PBE predicts that ordered Hf₀.₄Zr₀.₆S₁.₄Se₀.₆ (P3m1) (-1.5% biaxial strain parallel to (0001)) has a calculated smallest direct gap of 0.938 eV.
TPSS gives Sr₂TiMnO₆ (Fm-3m) (remark: not the ground state) a largest spin moment on one atom of 2.563 μB.
HSE06@PBE predicts that GeSi₅ (P3m1) (+2% biaxial strain parallel to (0001)) has a calculated band gap of 0.90 eV.
r2SCAN predicts that PtAgNiAl (Pmmm) has a density of states within about 0.2 eV of the Fermi level of 0.280 states/eV per atom and a mean Fermi velocity of 4.250 10⁵ m/s.
PBE+D4 gives CaCuOSe (Pmmm) (remark: doubtful) a density of states within about 0.2 eV of the Fermi level of 0.275 states/eV per atom.
HSE06 predicts that a two-dimensional structure of La₂OSe₂ has an electron affinity of 4.23 eV.
rev-vdW-DF2 gives ScBN₂ (P3m1) (lattice fixed to that of AlBN₂) (remark: doubtful) a calculated band gap of 1.99 eV.
PBEsol gives HfTi₂Ni₂Si₃ (Pm) a volume of 14.1 Å³/atom.
r2SCAN gives ordered Hf₀.₂₅Zr₀.₇₅O₂ (Amm2) (remark: doubtful) a hole mass (harmonic mean over directions) of 1.592 m_e.
PBE+D3(BJ) gives Hf₃S₄Se₂ (P-3m1) a volume of 22.4 Å³/atom.
PBEsol predicts that CuPt-ordered GaP₀.₅As₀.₅ (R3m) has a lowest optical phonon at the zone centre (negative if imaginary) of 68.48 cm⁻¹.
vdW-DF gives Cd2SSe (R3m) (+0.5% biaxial strain in the (0001) plane) a mean electron effective mass of 0.08 m_e.
vdW-DF2 predicts that Sr2HfRuO6 (C2/m) has a calculated band gap of 0.00 eV.
PBEsol gives CsLuCl₄ (R-3m) an elastic constant C33 of 39.36 GPa and an elastic constant C44 of 17.47 GPa.
Experiment gives Au (Fm-3m) a volume of 16.96 Å³/atom (diffraction). revTPSS gives Au (Fm-3m) a volume of 17.0 Å³/atom.
TPSS gives ordered Hf₀.₂₅Zr₀.₂₅Ti₀.₅Si (Pmmm) (remark: doubtful: it includes the strain energy of another functional's geometry) a formation energy of -0.55 eV/atom.
PBE predicts that Zr₉W₃MoCo (P6₃/mmc) has a formation energy of -0.11 eV/atom.
HSEsol gives VSbO₅ (Amm2) (under +6.75% shear between [001] and [010]) a calculated band gap of 1.86 eV.
PBE gives ordered HfTa₀.₅Nb₀.₅C₂ (C2/m) (-0.5% biaxial strain parallel to (001)) a longest distance from Ta to its first shell of neighbours of 2.251 Å and a strain normal to the (001) plane of 0.244 %.
PBEsol gives ordered CuIn₀.₇₅Al₀.₂₅O₂ (C2/m) (+1.5% biaxial strain parallel to (001)) a mean electron effective mass of 0.49 m_e.
r2SCAN gives ordered In₀.₇₅Ga₀.₂₅N (Pm-3m) a volume of 12.0 Å³/atom.
revPBE predicts that LiMgPdSn-type RuFeCoSi has a density of states within about 0.2 eV of the Fermi level of 0.470 states/eV per atom, a mean Fermi velocity of 3.296 10⁵ m/s, a spin polarisation near the Fermi level of -33.13 % and a largest spin moment on one atom of 2.880 μB.
LDA predicts that ordered Sn₀.₂₅Si₀.₂₅Ge₀.₅ (Cm) (-1% [100] uniaxial strain) has an energy relative to the unstrained cell of 0.974 meV/atom and a uniaxial stress, positive in tension of -1.246 GPa.
r2SCAN gives BaAlPb (P-6m2) a density of states within about 0.2 eV of the Fermi level of 0.495 states/eV per atom, a mean Fermi velocity of 5.770 10⁵ m/s, a shear modulus (Hill average) of 24.50 GPa, a Young's modulus (Hill average) of 59.52 GPa, an elastic constant C11 of 74.23 GPa and an elastic constant C12 of 25.58 GPa.